Calculated properties

With an estimate of Ce³⁺'s light (r²SCAN+U ΔSCF and a learned potential's force constants), we obtain for HfBa3O5 (I4/mcm) (remark: in a strongly distorted host) an estimated ΔE_Stokes(Ce³⁺) of 0.82 eV and an est. emission FWHM per band (Ce³⁺ doublet, 300 K) of 361 meV.
With an estimate of Ce³⁺'s light (PBEsol ΔSCF and a learned potential's force constants), we obtain for Hf2Al2Sr3SiO12 (I41/acd) (site: Sr2) an estimated ΔE_Stokes(Ce³⁺) of 0.25 eV and an est. emission FWHM per band (Ce³⁺ doublet, 300 K) of 213 meV.
With an estimate of Ce³⁺'s light (PBEsol ΔSCF and a learned potential's force constants), we obtain for KLiGdF5 (P21/c) an estimated ΔE_Stokes(Ce³⁺) of 0.23 eV and an est. emission FWHM per band (Ce³⁺ doublet, 300 K) of 192 meV.
With an estimate of Ce³⁺'s light (r²SCAN+U ΔSCF and a learned potential's force constants), we obtain for Hf2Al2MgY2CaO12 (I-42d) an estimated ΔE_Stokes(Ce³⁺) of 0.23 eV and an est. emission FWHM per band (Ce³⁺ doublet, 300 K) of 203 meV.
With an estimate of Ce³⁺'s light (r²SCAN+U ΔSCF and a learned potential's force constants), we obtain for tricalcium disilicate (Ca3Si2O7) (Ima2) an estimated ΔE_Stokes(Ce³⁺) of 0.30 eV and an est. emission FWHM per band (Ce³⁺ doublet, 300 K) of 230 meV.
Calculations on Li2Sr3Al2ON4 (P21/c) with an estimate of Ce³⁺'s light (r²SCAN+U ΔSCF and a learned potential's force constants) yield an estimated ΔE_Stokes(Ce³⁺) of 0.29 eV and an est. emission FWHM per band (Ce³⁺ doublet, 300 K) of 223 meV.
Calculations on Al3BaLiN4 (P42/m) with an estimate of Ce³⁺'s light (PBEsol ΔSCF and a learned potential's force constants) yield an estimated ΔE_Stokes(Ce³⁺) of 0.08 eV and an est. emission FWHM per band (Ce³⁺ doublet, 300 K) of 128 meV.
Calculations on Sr3Mg4ON4 (C2/m) with an estimate of Ce³⁺'s light (r²SCAN+U ΔSCF and a learned potential's force constants) yield an estimated ΔE_Stokes(Ce³⁺) of 0.17 eV and an est. emission FWHM per band (Ce³⁺ doublet, 300 K) of 170 meV.
Calculations on Sr2LaAlO5 (Ima2) with an estimate of Ce³⁺'s light (PBEsol ΔSCF and a learned potential's force constants) yield an estimated ΔE_Stokes(Ce³⁺) of 0.25 eV and an est. emission FWHM per band (Ce³⁺ doublet, 300 K) of 206 meV.
With an estimate of Ce³⁺'s light (r²SCAN+U ΔSCF and a learned potential's force constants), we obtain for calcium thorium phosphate (CaTh(PO4)2) (Pnma) an estimated ΔE_Stokes(Ce³⁺) of 0.12 eV and an est. emission FWHM per band (Ce³⁺ doublet, 300 K) of 144 meV.
Calculations on Rb2GdScO4 (P2/c) with an estimate of Ce³⁺'s light (r²SCAN+U ΔSCF and a learned potential's force constants) yield an estimated ΔE_Stokes(Ce³⁺) of 0.31 eV and an est. emission FWHM per band (Ce³⁺ doublet, 300 K) of 247 meV.
With an estimate of Ce³⁺'s light (r²SCAN+U ΔSCF and a learned potential's force constants), we obtain for rhombohedral Ca3SiO5 (R3m) an estimated ΔE_Stokes(Ce³⁺) of 0.50 eV and an est. emission FWHM per band (Ce³⁺ doublet, 300 K) of 284 meV.